Simulation summary

We ran GGA-PBE on zinc-blende CdTe in F-43m and found that its volume is 36.2 Å³/atom. Experimentally, CdTe (F-43m) has a volume of 34.01 Å³/atom (diffraction). When the point defect Ga(Ge) (next to 3 Ag and 6 Y) in AgGeY in P31m (substitution level 1/9) is calculated with GGA-PBEsol, the density of states within about 0.4 eV of the Fermi level is 0.247 states/eV per atom. When a (11-20) film of CdS (about 8 Å thick, with Se for the outermost S) is calculated with LDA, the electron affinity is 4.56 eV. When the (001) face of m-O₂Zr (film thickness 10.6 Å) is calculated with HSE06@PBE, the electron affinity is 2.56 eV. Experiment gives O2Zr (phase not stated) an electron affinity of 2.5 eV.